compound & symmetry & expt. & method & result \\
\hline
cubic Zn$_4$S$_3$O & P$\bar{4}$3m & - & GGA-PBE & ρ$_{calc}$ 4.310 g cm⁻³; nearest-neighbor distance averaged over all atoms 2.176 Å; lattice parameter along the a axis 5.241 Å; mean nearest-neighbour (NN) distance of oxygen for a coordination number of 4 2.077 Å; mean nearest-neighbour (NN) distance of sulfur for a coordination number of 4 2.341 Å \\
tetragonal Cd$_2$PbO$_4$ (cadmium lead oxide) & I4/mmm & - & GGA-PBE & ρ$_{calc}$ 7.718 g cm⁻³; nearest-neighbor distance averaged over all atoms 2.093 Å; lattice parameter along the a axis 4.285 Å; unit cell dimension c 11.63 Å; mean nearest-neighbour (NN) distance of cadmium for a coordination number of 9 2.792 Å \\
trigonal La$_2$LuScO$_6$ (lanthanum lutetium scandium oxide) & P3m1 & - & GGA-PBEsol & ρ$_{calc}$ 7.132 g cm⁻³; nearest-neighbor distance averaged over all atoms 2.217 Å; lattice parameter along the a axis 3.707 Å; unit cell dimension c 11.62 Å; mean nearest-neighbour (NN) distance of lutetium for a coordination number of 4 2.149 Å; mean nearest-neighbour (NN) distance of scandium for a coordination number of 4 2.116 Å \\
CuAu-ordered AlInAs2 & P-4m2 & - & GGA-PBEsol & ρ$_{calc}$ 4.769 g cm⁻³; nearest-neighbor distance averaged over all atoms 2.512 Å; mean nearest-neighbour (NN) distance of indium for a coordination number of 4 2.617 Å; mean nearest-neighbour (NN) distance of aluminum for a coordination number of 4 2.477 Å \\
MgCd3O4 & Pm-3m & - & GGA-PBE & ρ$_{calc}$ 6.839 g cm⁻³; nearest-neighbor distance averaged over all atoms 2.346 Å; lattice parameter along the a axis 4.692 Å; mean nearest-neighbour (NN) distance of cadmium for a coordination number of 6 2.346 Å; mean nearest-neighbour (NN) distance of magnesium for a coordination number of 6 2.346 Å \\
Hf2ZrSi3N8 & P1 & - & GGA-PBEsol & ρ$_{calc}$ 6.611 g cm⁻³; nearest-neighbor distance averaged over all atoms 1.804 Å; lattice parameter along the a axis 5.730 Å; b 5.735 Å; unit cell dimension c 5.752 Å; mean nearest-neighbour (NN) distance of hafnium for a coordination number of 4 2.085 Å \\
cubic Sr$_3$CaSe$_4$ (strontium calcium selenide) & Pm$\bar{3}$m & - & GGA-PBEsol & ρ$_{calc}$ 4.457 g cm⁻³; nearest-neighbor distance averaged over all atoms 3.066 Å; lattice parameter along the a axis 6.132 Å; mean nearest-neighbour (NN) distance of strontium for a coordination number of 6 3.066 Å; mean nearest-neighbour (NN) distance of calcium for a coordination number of 6 3.066 Å \\
orthorhombic SrCaGe (strontium calcium germanide) & Pnma & a = 8.124, b = 4.949, c = 9.184 Å (single crystal, single-crystal X-ray diffraction, on the paper's own axes) & GGA-PBEsol & ρ$_{calc}$ 3.719 g cm⁻³; nearest-neighbor distance averaged over all atoms 3.100 Å; lattice parameter along the a axis 8.030 Å; b 4.919 Å; unit cell dimension c 9.059 Å; mean nearest-neighbour (NN) distance of germanium for a coordination number of 9 3.273 Å \\